First-principles data

1. α-cristobalite germanium oxide [P4₁2₁2], (101) facet, t_film = 4.1 Å: DFT-LDA computed lowest direct band-gap energy E_dir 3.925 eV [experiment: bulk GeO2 (rutile, P42/mnm): band gap = 4.6 eV (single crystal, spectroscopic ellipsometry)]
2. TaLi₂O₃ [C2/m]: HSE06 hybrid DFT a-axis length 5.234 Å, b-axis length 8.765 Å, lattice constant c 5.263 Å, density ρ 7.040 g cm⁻³, avg. NN distance rNN 2.009 Å, angle between the a and c axes of the conventional cell 108.4 deg
3. CuZn2BSe4 [C2]: M05 computed VBM–CBM gap 3.1 eV
4. In₄CdMgO₈ [R3m], Inᵢ[0] center, 28-atom supercell, elemental reference states: HSE06 hybrid DFT (remark: doubtful: it includes the strain energy of another functional's geometry) formation energy E_f 4.8 eV
5. Hf4PtS10 [C2/m], sheet, 2 layers: HSE06+D3(BJ) ionization potential (IP) 6.8 eV
6. Sn₃Cr₆NbGe₃ [P3m1]: GGA-PBEsol atomic volume 15 A^3/atom
7. V₂LaSi₂C [P4/mmm], Siᵢ[0] center, 24-atom supercell, elemental reference states: r2SCAN meta-GGA formation energy E_f 4.4 eV
8. HfNiAs₂ [Pnma], (001) facet, t_film = 6.5 Å: TASK D(E) averaged from about 0.2 eV below to about 0.2 eV above EF 0.545 states/eV per atom